DFT results

According to SevenNet-0 (machine-learned potential), B2 YIr has a bulk elastic modulus of 125 GPa. At the GGA-PBE level, ordered In0.25Ga0.5Al0.25P (#8) shows a mean atomic volume of 22 Å3/atom. According to GGA-PBE, PrAlSn (#109) (-3% (001) biaxial strain) has an a of 4.326 Å, a c of 16.36 Å, a ρ of 6.217 g/cm³, a mean nearest-neighbour (NN) spacing of 2.845 Å, a min. Al–1NN distance of 2.603 Å and a longest center-to-vertex distance in the Al coordination polyhedron of 2.642 Å. According to DFT-LDA, Zn3S2Se (#9) (uniaxial [100] strain of -2.4%) has a longest center-to-vertex distance in the Zn coordination polyhedron of 2.394 Å and an average Poisson strain of 0.751 %. At the r²SCAN level, Al5GaP6 (#157) (remark: doubtful: it includes the strain energy of another functional's geometry) shows a heat of formation of -0.7 eV per atom. At the revPBE level, KYPdO3 (#44) (remark: doubtful: it includes the strain energy of another functional's geometry) shows a heat of formation of -1.7 eV per atom. According to HSE, CaPbTi2O6 (#99) (10 GPa) has a calculated smallest direct gap of 3.876 eV. According to Stillinger-Weber (force field), ordered Hg0.25Zn0.75S (#156) (-2% (10-10) biaxial strain) has a ΔE vs. the undeformed cell of 6.483 meV atom⁻¹ and an average in-plane stress (σxx + σyy)/2 (tensile > 0) of -2.539 GPa. According to PET-OMat-S (machine-learned potential), PdNi3Si4 (#6) has a mean atomic volume of 13 Å3/atom. According to GGA-PBEsol, ordered Zr0.5Ti0.5O2 (#88) has a calculated electronic band gap of 3.2 eV. Experimentally, Zr0.5Ti0.5O2 (alloy, Pbcn) has a band gap of 3.65 eV (diffuse reflectance at room temperature). At the rSCAN level, HfSn2SiO8 (#47) (+1% (001) biaxial strain) shows a CBM effective mass of 0.30 mₑ. According to GGA-PBEsol, YScN2 (#12) has an a of 10.95 Å, a b-axis length of 3.305 Å, a c of 5.740 Å, a ρ of 5.256 g/cm³, a mean nearest-neighbour (NN) spacing of 2.285 Å and a conventional unit cell angle β of 100.1 deg.